First-principles data

Q: What does DFT-HSE06 give for BiAsO4 (I-4) (at 1 GPa)?
A: The calculated E_g (direct) is 4.391 eV.

Q: What does AM05 give for Co3 Cu3 Pt2 (P4mm)?
A: The magnetic moment per atom is 0.75 Bohr magnetons per atom.

Task: estimate the HSE06@PBE result for Au4 Cs1 La1 O8 (I4̄).
Answer: calculated E_g (direct) 3.158 eV

Q: What does HSE06@PBE give for Al1 B2 Ga1 N4 (Amm2) (uniaxially strained by +2% along [100])?
A: The calculated E_g (direct) is 4.498 eV.

Task: estimate the DFT-PBEsol result for an isolated sheet of Se2 Sn1 Te2 Zr1 (-1.5% equibiaxial in-plane strain).
Answer: mean distance to the closest neighbouring atom 2.729 Å, thickness between the outermost atoms 3.484 Å, minimum first-shell distance around Sn 2.740 Å and longest center-to-vertex distance in the Sn coordination polyhedron 2.943 Å

Task: estimate the PET-MAD-S 1.6 (machine-learned potential) result for MgCdSe2 (R3m).
Answer: ΔE_f -1.12 eV atom⁻¹

Task: estimate the PET-OMat-S (machine-learned potential) result for Au1 Rb1 (Pm3̄m) (biaxially strained by +2.25% in the (001) plane).
Answer: strain energy 2.764 meV per atom and half-trace of the in-plane stress tensor (compression negative) 0.527 GPa

Task: estimate the GW (G₀W₀@PBEsol) result for anatase TiO₂ (I4₁/amd) (+3% biaxial strain parallel to (001), zero out-of-plane strain).
Answer: calculated E_g (direct) 3.795 eV
Experimentally, unstrained TiO2 (anatase, I41/amd) has a smallest direct gap of 3.98 eV (experiment quoted from earlier work).